First-principles data

compound & space group & system & theory & remark & result & lab value \\
\hline
YTiRuO6 & Pna21 & double counting: following, bands: r2scan, kelvin: 600, wavelength: 633 & r2SCAN+DMFT at 600 K with no U on the anions & as a metal, which may be false & paramagnetic band gap in the DMFT optical calculation 0.0 eV; DMFT reflectance at 633 nm 25 %; optical absorption coefficient α at λ = 633 nm (DMFT) 6.5 per μm; DMFT optical spectral weight below 0.5 eV relative to band theory 18 %; α_sol (flat metal surface, DMFT) 76 %; visible light transmittance of a 10 nm metal film (DMFT) 60 % & - \\
FeRh₂O₄ & I4₁/amd & double counting: following, bands: pbesol, kelvin: 600, wavelength: 633 & PBEsol+DMFT at 600 K with no U on the anions & - & paramagnetic band gap in the DMFT optical calculation 0.7 eV; DMFT reflectance at 633 nm 29 %; optical absorption coefficient α at λ = 633 nm (DMFT) 14.8 per μm; photon energy at which an insulator's DMFT absorption coefficient reaches 5 μm⁻¹ 1.3 eV; α_sol (200 nm film, DMFT) 76 % & - \\
ilmenite-type NiMnO3 & R-3 & double counting: following, bands: r2scan, kelvin: 600, wavelength: 633 & r2SCAN+DMFT at 600 K with no U on the anions & - & paramagnetic band gap in the DMFT optical calculation 1.8 eV; optical absorption coefficient α at λ = 633 nm (DMFT) 4.0 per μm; α_sol (200 nm film, DMFT) 37 % & NiMnO3 (rhombohedral, R-3): band gap = 2.2 eV (nanostructure, UV-visible absorption) \\
CrTiVO₆ & P4₂nm & double counting: following, bands: r2scan, kelvin: 600, wavelength: 633 & r2SCAN+DMFT at 600 K with no U on the anions & - & paramagnetic band gap in the DMFT optical calculation 1.2 eV; DMFT reflectance at 633 nm 26 %; optical absorption coefficient α at λ = 633 nm (DMFT) 15.6 per μm; photon energy at which an insulator's DMFT absorption coefficient reaches 5 μm⁻¹ 1.5 eV; solar absorptance α_s of the 200 nm insulating film (DMFT) 61 % & - \\
NiCrO4 & Cmcm & double counting: following, bands: r2scan, kelvin: 600, wavelength: 633 & r2SCAN+DMFT at 600 K with no U on the anions & - & paramagnetic band gap in the DMFT optical calculation 2.0 eV; optical absorption coefficient α at λ = 633 nm (DMFT) 0.0 per μm & - \\
TlFeO₃ & Pnma & double counting: following, bands: pbesol, kelvin: 600, wavelength: 633 & PBEsol+DMFT at 600 K with no U on the anions & as a metal, which may be false & paramagnetic band gap in the DMFT optical calculation 0.0 eV; DMFT reflectance at 633 nm 19 %; optical absorption coefficient α at λ = 633 nm (DMFT) 11.2 per μm; DMFT optical spectral weight below 0.5 eV relative to band theory 32 %; α_sol (flat metal surface, DMFT) 79 %; visible light transmittance of a 10 nm metal film (DMFT) 72 % & - \\
VO & Pmmn & double counting: following, bands: r2scan, kelvin: 600, wavelength: 633 & r2SCAN+DMFT at 600 K with no U on the anions & - & paramagnetic band gap in the DMFT optical calculation 2.0 eV; solar absorptance α_s of the 200 nm insulating film (DMFT) 25 % & - \\
Nb₂VO₄ & Pnnm & double counting: following, bands: r2scan, kelvin: 600, wavelength: 633 & r2SCAN+DMFT at 600 K with no U on the anions & - & paramagnetic band gap in the DMFT optical calculation 1.5 eV; DMFT reflectance at 633 nm 31 %; optical absorption coefficient α at λ = 633 nm (DMFT) 11.9 per μm; photon energy at which an insulator's DMFT absorption coefficient reaches 5 μm⁻¹ 1.7 eV; solar absorptance α_s of the 200 nm insulating film (DMFT) 53 % & - \\
trirutile Ta₂VO₆ & - & double counting: following, bands: r2scan, kelvin: 600, wavelength: 633 & r2SCAN+DMFT at 600 K with no U on the anions & - & paramagnetic band gap in the DMFT optical calculation 1.9 eV; DMFT reflectance at 633 nm 18 %; optical absorption coefficient α at λ = 633 nm (DMFT) 0.8 per μm; photon energy at which an insulator's DMFT absorption coefficient reaches 5 μm⁻¹ 2.3 eV; α_sol (200 nm film, DMFT) 25 % & - \\